Simulation summary

* Ca2La4Sn2ON (space group I4/mmm): r²SCAN (remark: without LO-TO splitting) highest phonon wavenumber at q = 0 (without LO–TO splitting) 338 1/cm
* Br6HfLi2 (space group No. 162): LDA frequency of the lowest Γ-point optical mode (negative values denote imaginary frequencies) 62.04 1/cm
* Hf2N2S (space group No. 164): PET-OMAD-S (machine-learned potential) G_VRH 85.96 GPa, Hill Young's modulus EH 221.2 GPa, stiffness matrix element C11 305.6 GPa, stiffness matrix element C12 152.2 GPa, stiffness matrix element C13 96.64 GPa, stiffness matrix element C33 267.4 GPa
* Hf2TiC3 (space group I4/mmm): WC (remark: doubtful: it includes the strain energy of another functional's geometry) ΔEf -0.94 eV atom⁻¹
* CuNiTe (space group No. 129): r²SCAN atomic volume 15.9 Å³ per atom
* Ti6In2P (space group P-62m): PBEsol stiffness matrix element C33 149.4 GPa, stiffness matrix element C44 73.61 GPa, νH 0.300, polycrystalline longitudinal sound velocity 5.708 km s⁻¹, S-wave velocity of the polycrystalline material 3.049 km s⁻¹, θD from the mean sound velocity 393.1 K
* C4HfNbV2 (space group No. 65): r²SCAN theoretical density 8.326 g/cm3, average nearest-neighbor distance ⟨dNN⟩ 2.173 Å, length of lattice vector a 6.213 Å, lattice parameter b 8.720 Å, cell length c 3.102 Å, mean distance between the vanadium site and the 6 closest atoms 2.190 Å
* Ge4Si3Sn5 (space group No. 156): PET-OMat-S (machine-learned potential) K0 48 GPa
* GeH (space group No. 166): SevenNet-l3i5+D3(BJ) (machine-learned potential) atomic volume 15.4 Å³ per atom
* B3 AlP, -1% uniaxial strain along [110]: r²SCAN atomic volume 20.4 Å³ per atom
* Be5S4Te (space group No. 119): PBEsol atomic volume 15.6 Å³ per atom
* Ba3Ca2S6Sr (space group No. 8): r²SCAN (remark: doubtful) average electron effective mass 0.44 mₑ
* AuBrRb2 (space group No. 166): r²SCAN (remark: without LO-TO splitting) highest phonon wavenumber at q = 0 (without LO–TO splitting) 91 1/cm
* Ga3Nb (space group No. 139), -0.8% uniaxial strain along [001]: PBEsol ΔE vs. the undeformed cell 0.794 meV/atom, uniaxial stress (tension positive) -2.084 GPa
* Au2Nb3Ta (space group No. 38): HSE06 ΔEf -0.15 eV atom⁻¹
* Ca4As2HBr (space group R-3m): HSE06 theoretical energy band gap 2.14 eV
* In2Sb2Te3SSe2 (space group Pm): HSE06+D3(BJ) (remark: doubtful: the cell and its end members may not have kept one structure) formation energy referenced to the P21/m phases of InSbS2Se and InSbTe2Se 30.48 meV/atom
* Al3Ga2N5 (space group No. 160), -3.6% biaxial strain in the (0001) plane: GW (G₀W₀@r²SCAN) theoretical energy band gap 4.13 eV [experimental value: Al3Ga2N5 (alloy, P63mc): band gap 5.0 eV (film, 10 K, band-edge photoluminescence peak)]
* HfIn3N4 (space group No. 221), -0.8% biaxial strain in the (110) plane: LDA DOS within ~0.2 eV of EF 0.262 states/eV per atom
* Ge3Sn (space group No. 166): r²SCAN atomic volume 25.8 Å³ per atom
* S2V3 (space group No. 139): r²SCAN+D3(BJ) length of lattice vector a 3.074 Å, cell length c 15.10 Å, theoretical density 5.048 g/cm3, average nearest-neighbor distance ⟨dNN⟩ 2.392 Å, shortest S–neighbor distance in the first coordination shell 2.381 Å, first-shell S bond distance (max.) 2.436 Å
* Ba2PPd3 (space group No. 25): PET-OMat-S (machine-learned potential) G_VRH 19.36 GPa, Hill Young's modulus EH 51.75 GPa, νH 0.337, polycrystalline longitudinal sound velocity 3.440 km s⁻¹, S-wave velocity of the polycrystalline material 1.707 km s⁻¹, θD from the mean sound velocity 192.5 K
* GeRu2Sb (space group No. 26): SOGGA11 DOS within ~0.2 eV of EF 0.377 states/eV per atom
* AuCuSn (space group No. 139), +1.5% uniaxial strain along [110]: PBEsol theoretical energy band gap 0.00 eV